Computed values

According to r²SCAN+rVV10, from the optical spectrum, intermetallic Na$_{5}$Sn$_{2}$Bi (space group No. 123) has an intraband plasma energy ħω_p of 5.26 eV.
According to r²SCAN, from the optical spectrum, La$_{3}$CuNi$_{2}$O$_{9}$ (lanthanum copper nickel oxide) (space group No. 165) (wavelength: 633, thickness: 10) has an intraband plasma energy ħω_p of 2.80 eV.
According to r²SCAN, from the optical spectrum, intermetallic LiPd$_{2}$Al$_{4}$ (space group No. 166) has an intraband plasma energy ħω_p of 7.75 eV.
At the r²SCAN, from the optical spectrum level, 3R-tantalum(IV) sulfide shows an intraband plasma energy ħω_p of 3.02 eV. As measured, TaS2 (P63/mmc) has a plasma energy of 2.98 eV (single crystal, in the basal plane, in-plane reflectivity).
According to r²SCAN+rVV10, from the optical spectrum, Sr$_{2}$LaO$_{3}$ (strontium lanthanum oxide) (space group No. 164) has an intraband plasma energy ħω_p of 3.32 eV.
At the r²SCAN, from the optical spectrum level, Ca$_{2}$YC$_{6}$ (calcium yttrium carbide) (space group No. 139) shows an intraband plasma energy ħω_p of 3.38 eV.
At the r²SCAN, from the optical spectrum level, NaFeNb$_{2}$O$_{6}$ (sodium iron niobium oxide) (space group No. 137) (wavelength: 633, thickness: 10) shows an intraband plasma energy ħω_p of 2.62 eV.
At the r²SCAN, from the optical spectrum level, Ta$_{2}$Zn$_{3}$Al$_{14}$Ge (tantalum zinc aluminum germanide) (space group No. 166) shows an intraband plasma energy ħω_p of 4.34 eV.
According to r²SCAN+rVV10, from the optical spectrum, SrCuAsF (space group No. 129) has an intraband plasma energy ħω_p of 3.51 eV.
According to r²SCAN, from the optical spectrum, Cu$_{2}$Si$_{2}$As$_{3}$P (space group No. 31) (wavelength: 633, thickness: 10) has an intraband plasma energy ħω_p of 3.34 eV.
At the r²SCAN, from the optical spectrum level, ordered Ga$_{0.75}$Al$_{0.25}$ (space group No. 136) shows an intraband plasma energy ħω_p of 5.62 eV.
According to r²SCAN, from the optical spectrum, Li$_{19}$Cu$_{2}$Zn$_{3}$Si$_{8}$ (lithium copper zinc silicide) (space group No. 81) has an intraband plasma energy ħω_p of 4.56 eV.
At the r²SCAN, from the optical spectrum level, Al2C2Sm (space group No. 164) shows an intraband plasma energy ħω_p of 4.90 eV.
According to r²SCAN+rVV10, from the optical spectrum, Pt2S5 (space group Pmmm) has an intraband plasma energy ħω_p of 3.37 eV.
At the r²SCAN, from the optical spectrum level, intermetallic TaMn$_{2}$ (space group No. 227) shows an intraband plasma energy ħω_p of 2.51 eV.
According to r²SCAN, from the optical spectrum, Na$_{12}$MgZn$_{12}$In$_{4}$Ge$_{16}$ (space group No. 217) has an intraband plasma energy ħω_p of 1.89 eV.